Q: What does r²SCAN+DMFT on the frontier bands at 600 K give for the nickel aluminum oxide Ni$_{2}$AlO$_{4}$ (Fd$\bar{3}$m, #227) (bands: r2scan, kelvin: 600)?
A: The instantaneous local moment √⟨m_z²⟩ from DMFT for the frontier bands is 1.77 μB.

Task: estimate the r2SCAN result for the (1 0 1) surface of nickel palladium antimonide Ni$_{2}$Pd$_{7}$Sb (P4/nmm, #129).
Answer: surface energy γ 1.57 J m-2

Task: estimate the r2SCAN result for BaAs$_{2}$O$_{6}$ (Fd$\bar{3}$m, #227).
Answer: net magnetic moment μ 0.00 μB/atom

Task: estimate the r2SCAN result for Zn$_{2}$PN$_{3}$ (Cc, #9) (species: N2, start: crystal) (remark: the crystal is unstable).
Answer: decomposition energy per N$_{2}$ released 1.61 eV per molecule

Q: What does r2SCAN give for the zinc tungsten oxide Zn$_{3}$WO$_{6}$ (C2/c, #15)?
A: The calculated density is 7.01 g/cm3, the decomposition energy ΔE$_{d}$ (compound minus competing phases) is 56 meV/atom and the atomization energy per atom is 4.83 eV/atom.

Q: What does r²SCAN+rVV10 give for the iridium tantalum oxide IrTaO$_{5}$ (Pmma, #51)?
A: The net magnetic moment μ is 0.00 μB/atom.

Task: estimate the the RPA on the volume (on r²SCAN's orbitals) result for intermetallic Co$_{5}$Ni$_{2}$ (C2/m, #12).
Answer: equilibrium volume V$_{0}$ within the random phase approximation (RPA) 11.02 Å³ per atom

Q: What does diffusion Monte Carlo on cohesion (with LDA's fixed nodes, against r²SCAN) give for AlSbO$_{4}$ (P$\bar{4}$2$_{1}$m, #113)?
A: The cohesive energy correction ΔE$_{coh}$ from diffusion quantum Monte Carlo is 0.12 eV/atom.

Q: What does HSE06 give for Y2CoVN4 (C2/m)?
A: The calculated bandgap energy is 0.39 eV.

Task: estimate the r2SCAN result for Nb3W5 (P4/mmm) (no spin).
Answer: formation energy -0.05 eV/atom

Q: What does r²SCAN+rVV10 give for BiRuF7 (Pnma)?
A: The calculated density is 6.15 g/cm3, the decomposition energy ΔE$_{d}$ (compound minus competing phases) is 19 meV/atom and the atomization energy per atom is 3.97 eV/atom.

Task: estimate the a search for hops corrected in HSE06 (with a learned potential, which alone relaxed some or all structures) result for Na$_{3}$BO$_{3}$ (P2$_{1}$/c, #14) (ion: Na, by: vacancy, directions: 1).
Answer: E$_{m}$(V_Na) along the lowest-barrier path (HSE06) 0.60 eV

Q: What does r2SCAN give for Na3In2 (I213)?
A: The volume is 33.2 Å³ per atom.

Task: estimate the r2SCAN result for CrFeNi2 (P4/mmm).
Answer: net magnetic moment μ 0.03 μB/atom

Task: estimate the r2SCAN result for Ni3IrSb8 (P2/m).
Answer: formation energy -0.24 eV/atom

Q: What does r2SCAN give for the (1 3 $\bar{1}$) surface of hafnium tantalum gallium silicide Hf$_{3}$TaGaSi (C2, #5)?
A: The surface energy γ is 2.34 J m-2.

Q: What does r2SCAN give for intermetallic YMo$_{2}$Mn (P2$_{1}$/m, #11)?
A: The volume is 19.9 Å³ per atom.

Task: estimate the r2SCAN result for intermetallic SrTiCu (P4/nmm, #129).
Answer: formation energy 0.15 eV/atom

Q: What does r²SCAN+rVV10 give for In$_{2}$VAsSe$_{6}$ (Pm, #6)?
A: The volume is 26.4 Å³ per atom.

Q: What does r2SCAN give for CaMoN3 (C2/m)?
A: The calculated density is 4.23 g/cm3, the decomposition energy ΔE$_{d}$ (compound minus competing phases) is 115 meV/atom and the atomization energy per atom is 5.17 eV/atom.

When FeF3 (R-3c) is measured, the bulk modulus is 14 GPa (time-of-flight neutron powder diffraction to 8.28 GPa).
Q: What does r²SCAN+U give for the iron fluoride FeF$_{3}$ (I4$_{1}$/amd, #141)?
A: The compression modulus is 116 GPa.

Task: estimate the PBEsol result for the (010) surface of CdPo (Pnnm).
Answer: surface energy γ 0.15 J m-2

Q: What does r2SCAN give for BaZnTi2N4 (P213)?
A: The calculated minimum vertical gap between the valence and conduction bands is 2.64 eV.

Task: estimate the r²SCAN+rVV10 result for YCr2As3 (P21/m).
Answer: maximum local moment m$_{max}$ 2.95 μB, saturation magnetisation μ_0M_s 0.00 T, magnitude of the spin polarisation of the Fermi-level density of states 11 % and energetic preference for ferromagnetism over the lowest-lying alternative ordering -66 meV per magnetic atom

Q: What does r²SCAN with independent particles and G0W0's gap give for ThNI (P4/nmm, #129) (gap: G0W0, wavelength: 589, thickness: 500)?
A: The polarization anisotropy of the absorption onset is 0.16 eV, the abs. coeff. (589 nm) is 0.00 per μm, the photovoltaic efficiency limit for an absorber thickness of 500 nm is 0.0 %, the electronic contribution to the relative permittivity at the independent-particle level is 5.34 and the V-number is 26.8.

Q: What does r²SCAN+rVV10 give for Au2WSiTe5 (P-1)?
A: The formation energy is -0.04 eV/atom.

Task: estimate the G0W0@r²SCAN result for K$_{8}$SrCaW$_{4}$ReO$_{20}$(AsO$_{4}$) (P1, #1) (start: r²SCAN).
Answer: smallest vertical quasi-particle gap at the G₀W₀ level with an r²SCAN reference 6.13 eV and E$_{g}$,dir − E$_{g}$ (G0W0 on r2SCAN) 0.00 eV

Q: What does r2SCAN give for intermetallic MnRu$_{2}$Al$_{3}$ (P$\bar{3}$m1, #164)?
A: The shear modulus G is 113 GPa and the Young's modulus E is 280 GPa.

Q: What does PBEsol give for the vanadium beryllium carbide V$_{4}$BeC$_{4}$ (I4/m, #87)?
A: The compression modulus is 227 GPa.

Q: What does r²SCAN+rVV10 give for the hafnium molybdenum oxide HfMo$_{2}$O$_{8}$ (C2/c, #15)?
A: The calculated bandgap energy is 3.07 eV.

Q: What does r²SCAN+U give for the manganese iron oxide Mn$_{3}$Fe$_{9}$O$_{16}$ (P$\bar{4}$m2, #115)?
A: The volume is 11.1 Å³ per atom.

Q: What does r²SCAN+rVV10 give for cubic antiperovskite Mg$_{3}$SbN?
A: The net magnetic moment μ is 0.00 μB/atom.